Task: estimate the r2SCAN+rVV10 result for CdBe2Se3 (space group Cmc21, #36).
Answer: heat of formation -0.85 eV per atom

Task: estimate the optB86b-vdW result for CaGa2 (space group P63/mmc).
Answer: heat of formation -0.57 eV per atom
As measured, it has a formation enthalpy of -116 kJ/mol (give or take 0.05, at 298 K, by liquid-gallium solution calorimetry).

Q: What does r2SCAN+rVV10 give for Lu3NiRhIn4 (space group P-6, #174)?
A: The heat of formation is -0.64 eV per atom.

Task: estimate the DFT-r2SCAN result for GeIrS (space group P21/c, #14).
Answer: heat of formation -0.54 eV per atom